Within revPBE, WAg3 in Fm-3m (remark: doubtful: the cell and its end members may not have kept one structure) is found to have an enthalpy of mixing ΔH_mix with respect to pure Im-3m tungsten and Im-3m silver of 853.2 meV/atom. The (001) surface of scheelite SrWO4 in I41/a (5.9 Å film) was studied in HSE06@PBE, where its calculated lowest direct bandgap equals 6.433 eV. Within PBE0@PBE, a two-dimensional (2D) nanosheet of MoWSe2Te2 in Pm (3-layer slab) (remark: doubtful) is found to have an electron affinity (EA) of 3.28 eV. An aluminum-on-silicon substitution (Al_Si) (site 2 of 4) in GeSi2C2Sn in P3m1 (1 out of 12) was studied in DFT (PBEsol), where its electronic density of states near the Fermi level (within about 0.4 eV) equals 0.140 states/eV per atom. Within hybrid DFT (HSE06), a (11-20)-oriented GaInP2 surface in P3m1 (d_slab = 8.0 Å) is found to have a valence band maximum below the vacuum level of 5.83 eV. Al5P3As2 in R3m was studied in PET-OMAD-S+D3(BJ) (machine-learned potential), where its E_f equals -0.44 eV per atom. Within PET-OMat-S (machine-learned potential), the (010) surface of Fe5Co in Cmmm (6.0 Å film) is found to have a surface energy γ of 2.55 J m⁻². Within r2SCAN+D3(BJ), Nb2W2S5Te3 in Pm is found to have a Te–neighbour distance averaged over the 3 closest atoms of 2.783 angstrom. NbV2TaO10 in Amm2 was studied in PET-OMat-S (machine-learned potential), where its maximum zone-centre vibrational frequency of the computational cell equals 955.3 1/cm. Within DFT (r2SCAN), neutral interstitial lithium (Li_i) in K2BrCl in P4/mmm (pure-element reservoirs, 32-atom supercell) (remark: doubtful) is found to have a formation energy E_f of 1.83 eV. Within hybrid DFT (HSE06), a neutral lithium vacancy (V_Li) (10-fold site) in Zn2Li2PAs in R3m (in-plane biaxial strain of +1.2%, (0001) orientation (pseudocubic {111}), 24-atom simulation cell) (remark: doubtful) is found to have a total spin magnetic moment of the cell of 0.250 Bohr magnetons and a maximum local spin moment of 0.048 Bohr magnetons. Within DFT (PBE), the (10-10) surface of wurtzite GaN in P63mc (11.2 Å film) is found to have an electron affinity (EA) of 4.21 eV. When it is measured, the electron affinity is 4.06 eV ((10-10) face, scanning tunnelling spectroscopy in vacuum). Within DFT (PBEsol), In3GaSc2N6 in Cm is found to have a crystal density of 5.683 g/cc, a mean nearest-neighbor separation of 2.058 angstrom, an a of 18.13 angstrom, a length of lattice vector b of 3.461 angstrom, a lattice constant c of 5.479 angstrom and a conventional unit-cell parameter β of 90.13 °. Within vdW-DF-cx, Nb3TaC4 in R-3m is found to have an electronic density of states near the Fermi level (within about 0.2 eV) of 0.355 states/eV per atom. Within DFT (PBE), a (11-20)-oriented SnCdS3 surface in R-3 (d_slab = 9.9 Å) is found to have a calculated bandgap of 1.23 eV. a (010)-oriented copper germanium selenide surface in Cc (d_slab = 17.9 Å) was studied in r2SCAN+rVV10 (remark: doubtful: it includes the strain energy of another functional's geometry), where its surface energy γ equals 0.56 J m⁻². Within DFT-LDA, a two-dimensional (2D) nanosheet of nickel selenide in P4/nmm (1-layer slab) (remark: doubtful) is found to have an E_f of -0.07 eV per atom. Neutral interstitial hydrogen (H_i) in NiAs-type PtSb (32-atom supercell, Sb-rich conditions) was studied in DFT (PBE), where its formation energy E_f equals 1.06 eV. Within GW (G₀W₀@PBE), w-boron nitride is found to have a calculated bandgap of 6.73 eV. Measurements on BN (h-BN, P63/mmc) find a band gap of 5.9 eV (approximate). NbTa7C2N2 in Pm was studied in DFT-LDA (remark: doubtful: it includes the strain energy of another functional's geometry), where its mixing enthalpy with respect to P21/m Nb4CN and P21/m Ta4CN equals -8.588 meV/atom. BiK2SbTe4 in C2/m was studied in DFT (PBEsol), where its cell volume per atom equals 35.3 Å3/atom. Within PET-MAD-S 1.6+D3(BJ) (machine-learned potential), a neutral Li interstitial in tetragonal GeS2 in I-42d (30-atom cell, Ge-rich) is found to have a formation energy E_f of -2.37 eV. a (111)-oriented potassium surface in Im-3m (d_slab = 12.2 Å) was studied in DFT (PBE), where its mean nearest-neighbor separation equals 4.461 angstrom, its film thickness (nucleus to nucleus) equals 10.41 angstrom and its separation of the closest pair of atoms equals 4.442 angstrom. a (010)-oriented SnSi2Ge3 surface in Cm (4.0 Å thick hydrogen-passivated film) was studied in DFT (PBEsol), where its surface formation energy with respect to the bulk and H2 molecules equals 0.288 J m⁻². Cd4S3O in Pm-3m was studied in DFT (PBEsol) (remark: doubtful), where its electronic density of states near the Fermi level (within about 0.4 eV) equals 0.066 states/eV per atom. The (010) surface of In2GaAl2P5 in Cm (7.9 Å film) was studied in DFT (PBEsol), where its valence band maximum below the vacuum level equals 5.50 eV. a (010)-oriented InCsTe3 surface in P21/c (d_slab = 19.9 Å) was studied in DFT-LDA, where its electron affinity (EA) equals 3.43 eV. Within DFT-LDA, InCu2ScO4 in C2/m is found to have an a of 11.48 angstrom, a length of lattice vector b of 3.223 angstrom, a lattice constant c of 5.609 angstrom, a crystal density of 5.691 g/cc, a mean nearest-neighbor separation of 1.881 angstrom and a conventional unit-cell parameter β of 99.48 °. Rb substituting for Ba in double perovskite Ba2MnMoO6 in Fm-3m (25% Rb) was studied in DFT (r2SCAN), where its electronic density of states near the Fermi level (within about 0.4 eV) equals 0.106 states/eV per atom, its total spin magnetic moment of the cell equals 9 Bohr magnetons and its maximum local spin moment equals 4.106 Bohr magnetons. Pd2LaGe2 in I4/mmm was studied in DFT (PBEsol), where its a equals 4.339 angstrom, its lattice constant c equals 10.09 angstrom, its crystal density equals 8.694 g/cc, its mean nearest-neighbor separation equals 2.669 angstrom and its separation of the closest pair of atoms equals 2.503 angstrom. Measurements on it find a = 4.338, c = 10.063 Å (CeAl2Ga2 type). Neutral silicon on the germanium site (Si_Ge) in Si4C3Ge in P-4m2 (32-atom supercell) was studied in DFT (PBEsol), where its electronic density of states near the Fermi level (within about 0.4 eV) equals 0.175 states/eV per atom. ZnCdLi2P2 in R3m was studied in DFT (PBE), where its cell volume per atom equals 17.5 Å3/atom.